Computed values

GeHf5N8 in I-4, +2% biaxial strain in the (001) plane by PBEsol → computed minimum direct band gap 1.816 eV
orthorhombic K₂S in #62 by HSE06@PBE → computed minimum direct band gap 3.425 eV
monoclinic Na₂NiO₂ in #11 by HSE06 → computed minimum direct band gap 3.738 eV
hexagonal InGaS₂ in #187, under uniaxial strain of +1.5% in the [0001] direction by HSE06@PBE → computed minimum direct band gap 1.923 eV
In4SeS3 in P1, -1.5% biaxial strain in the (001) plane by r²SCAN+D4 → computed minimum direct band gap 1.906 eV
monoclinic Ga₆AlAs₆Sb in #8, +1.6% (001) biaxial strain, out-of-plane dimension fixed by PBEsol (remark: doubtful: the gap is so narrow that the bands may be crossed or inverted) → computed minimum direct band gap 0.117 eV
orthorhombic Pb₂ZrTiO₆ in #38, -1.5% biaxial strain parallel to (001) by PBE → computed minimum direct band gap 2.333 eV
hexagonal La₂O₃ in #164, +1.6% (0001) biaxial strain, out-of-plane dimension fixed by PBEsol → computed minimum direct band gap 3.882 eV; vs experiment: La2O3 (C-form, Ia-3): optical gap = 5.6 eV (film, onset of strong absorption, UV absorption edge)
HfZr3O8 in P-4m2, +2% uniaxial strain along [110] by GLLB-SC → computed minimum direct band gap 7.136 eV
rhombohedral BaSrTi₂O₆ in #160, +2% (0001) biaxial strain, out-of-plane dimension fixed by r²SCANh → computed minimum direct band gap 3.552 eV; vs experiment: BaSrTi2O6 (alloy, Pm-3m): smallest direct gap = 3.96 eV (film, optical transmittance)
tetragonal Sr₂TiSnO₆ in #99 by LDA → computed minimum direct band gap 3.257 eV
orthorhombic GeHfO₄ in #65 by PBE → computed minimum direct band gap 1.505 eV
CsNaH2O2 in Pm by HSE06@PBE → computed minimum direct band gap 4.321 eV
tetragonal SrBaZr₂O₆ in #123 by PBEsol → computed minimum direct band gap 3.474 eV
BN in Fmm2 by HSE03 → computed minimum direct band gap 5.643 eV; vs experiment: BN (hexagonal layered, P63/mmc): smallest direct gap = 6.36 eV (film, 300 K, photocurrent excitation spectroscopy)
trigonal TiSSe in #156, using the SnSSe cell parameters by PBE → computed minimum direct band gap 0.217 eV